Simulation summary

Na₂CoNiF₆ (C2); DFT (r2SCAN); magnetic moment per atom: 0.0 Bohr magnetons per atom
Fe₂Ni (C2/m), +1% (001) biaxial strain, out-of-plane dimension fixed; DFT-PBEsol; magnetic moment per atom: 1.8 Bohr magnetons per atom
Cs2VO3F (Pnma); PBE+U; magnetic moment per atom: 0.0 Bohr magnetons per atom
Ni₄SnO₈ (R-3m); PBE+U; magnetic moment per atom: 0.3 Bohr magnetons per atom
MgFe6O8 (Fm-3m); PBE+U; magnetic moment per atom: 1.5 Bohr magnetons per atom
Sc2InAl3Cu3O12 (Cm); LAK; magnetic moment per atom: 0.1 Bohr magnetons per atom
CrMoNi₆ (Pmm2); SCAN; magnetic moment per atom: 0.3 Bohr magnetons per atom
CoRhAs (P-62m); DFT (r2SCAN); magnetic moment per atom: 0.5 Bohr magnetons per atom
tetrairon nitride (Fe₄N) (Pm-3m), -0.5% strain applied along the [001] axis; DFT-PBEsol (remark: doubtful); magnetic moment per atom: 1.6 Bohr magnetons per atom; vs lab value: unstrained Fe4N (γ', Pm-3m): saturation moment per atom 1.8 μB (0 K)
Rb₂NaGdCl₆ (Fm-3m); PBE+U; magnetic moment per atom: 0.7 Bohr magnetons per atom
titanium dichloride (TiCl₂) (P-3m1); rVV10; magnetic moment per atom: 0.1 Bohr magnetons per atom
titanium disilicide (TiSi₂) (Fm-3m); DFT (r2SCAN) (remark: doubtful); magnetic moment per atom: 0.3 Bohr magnetons per atom
TiVO₄ (Pnc2), -3% strain applied along the [001] axis; DFT-PBEsol; magnetic moment per atom: 0.2 Bohr magnetons per atom
Co₆PtNi (P-6m2); DFT (LDA); magnetic moment per atom: 1.3 Bohr magnetons per atom
Mn₂CoPd (P4/mmm), -2% strain applied along the [001] axis; DFT-PBEsol; magnetic moment per atom: 2.2 Bohr magnetons per atom
Mn₂Sb₂O₅ (P-3m1), P = 4.5 GPa; PBE+D2; magnetic moment per atom: 1.1 Bohr magnetons per atom
CrFeCoSi (F-43m); DFT (r2SCAN) (remark: doubtful); magnetic moment per atom: 0.8 Bohr magnetons per atom; vs lab value: CrFeCoSi (alloy, Fm-3m): saturation moment per atom 0.705 μB (saturation magnetization)
Cd₄Fe₆O₁₃ (Fmm2); PBE+U; magnetic moment per atom: 0.0 Bohr magnetons per atom
olivine-type CaFeSiO₄; DFT (r2SCAN); magnetic moment per atom: 0.0 Bohr magnetons per atom
TiTaO4 (P-421m), -0.75% biaxial strain in the (001) plane; DFT (LDA); magnetic moment per atom: 0.2 Bohr magnetons per atom
Ti₂Si₃C₃Sn₂ (R3m); rev-vdW-DF2; magnetic moment per atom: 0.1 Bohr magnetons per atom
ScTiCu₂ (P4/mmm), -3.6% (001) biaxial strain, out-of-plane dimension fixed; DFT (r2SCAN); magnetic moment per atom: 0.2 Bohr magnetons per atom
La₂FeBiO₆ (R-3); LDA+U (remark: not the ground state); magnetic moment per atom: 0.5 Bohr magnetons per atom
chromium oxybromide (CrOBr), sheet; DFT-PBEsol; magnetic moment per atom: 1.0 Bohr magnetons per atom
VPtS₂Se₂ (C2/m); DFT (r2SCAN); magnetic moment per atom: 0.2 Bohr magnetons per atom
Mn₂PbP₂ (P6₃/mmc); rev-vdW-DF2; magnetic moment per atom: 0.9 Bohr magnetons per atom
Sr₂HfRuO₆ (P4/mmm), P = 2 GPa; DFT-PBE (remark: doubtful); magnetic moment per atom: 0.1 Bohr magnetons per atom
CoPd (R-3m), +1.5% (10-10) biaxial strain, out-of-plane dimension fixed; WC; magnetic moment per atom: 1.1 Bohr magnetons per atom; vs lab value: unstrained CoPd (alloy, Fm-3m): saturation moment per atom 1.165 μB (magnetic induction)
FeCoGe2 (P21), on the lattice of FeCoSi2; DFT (LDA); magnetic moment per atom: 0.2 Bohr magnetons per atom
NbCrSe₂ (P-6m2), (10-10) in-plane biaxial strain of -2%; RPBE (remark: not the ground state); magnetic moment per atom: 1.0 Bohr magnetons per atom
NiCoC₂O₆ (R-3); DFT-PBEsol; magnetic moment per atom: 0.5 Bohr magnetons per atom
V₂RuFe (P4/mmm); DFT-PBEsol; magnetic moment per atom: 0.3 Bohr magnetons per atom